Superconducting temperature: calculated and measured

LaAuSb2 (P4/nmm). Calculations give 0.8 K with isotropic Eliashberg theory in PBEsol, 1.3 K with anisotropic Eliashberg theory in PBEsol and 0.21 K with r²SCAN. Experiment gives 0.64 K (in the charge-density-wave state, by resistivity, specific heat and susceptibility).

orthorhombic CuS. Calculations give 0 K with r²SCAN, 0 K with isotropic Eliashberg theory in PBEsol and 0 K with anisotropic Eliashberg theory in PBEsol. In the lab it is 1.6 K.

BaRh2P2 (I4/mmm). Calculations give 2.1 K with r2SCAN, by Allen and Dynes formula, 1 K with isotropic Eliashberg theory in PBEsol and 1.7 K with r²SCAN. Experiment gives 1 K (by resistivity and heat capacity, on single crystals).

ScRe2 (P63/mmc). Calculations give 1.7 K with PBEsol+SOC, by McMillan's formula, 1.6 K with PBEsol+SOC and 3.2 K with r²SCAN. Experiment gives 4.2 K (MgZn2 type).

YB12 (Fm-3m). Calculations give 0 K with r²SCAN, 0 K with anisotropic Eliashberg theory in r2SCAN and 0 K with isotropic Eliashberg theory in r2SCAN. In the lab it is 4.7 K.

Mo (Im-3m). Calculations give 0.69 K with r²SCAN, 0.7 K with isotropic Eliashberg theory in r2SCAN and 0.78 K with r2SCAN, by Allen and Dynes formula. In the lab it is 0.92 K (bcc).

C14 ScRu2. Calculations give 7.6 K with anisotropic Eliashberg theory in PBEsol and 6.8 K with isotropic Eliashberg theory in PBEsol. Measurements give 1.67 K (C14).

CrB-type ThPt. Calculations give 0 K with PBEsol+SOC, 0 K with r²SCAN and 0 K with anisotropic Eliashberg theory in r2SCAN. Measurements give 0.44 K (B_f).